DFT results

According to LDA, CSi3 (P-4m2, No. 115) has a lattice constant a of 3.384 Å, a lattice constant c of 4.985 Å, a density of 2.801 g/cm³, a mean distance to the nearest neighbour of 2.036 Å and a mean distance from C to its 4 nearest neighbours of 1.962 Å.
At the PBE level, rock salt ScN shows a lattice constant a of 4.511 Å, a density of 4.266 g/cm³, a mean distance to the nearest neighbour of 2.256 Å and a mean distance from Sc to its 6 nearest neighbours of 2.256 Å. Measurements on ScN (Fm-3m) find a = 4.44 Å (diffraction) and a density of 4.21 g/cm³ (cubic, theoretical density).
At the PBEsol level, PTaC2 (R3m, No. 160) shows a lattice constant a of 3.039 Å, a lattice constant c of 17.29 Å, a density of 8.496 g/cm³, a mean distance to the nearest neighbour of 1.859 Å and a shortest distance between two atoms of 1.734 Å.
According to PBEsol, intermetallic La2Bi (I4/mmm, No. 139) has a lattice constant a of 4.626 Å, a lattice constant c of 18.33 Å, a density of 8.240 g/cm³, a mean distance to the nearest neighbour of 3.323 Å and a shortest distance between two atoms of 3.271 Å.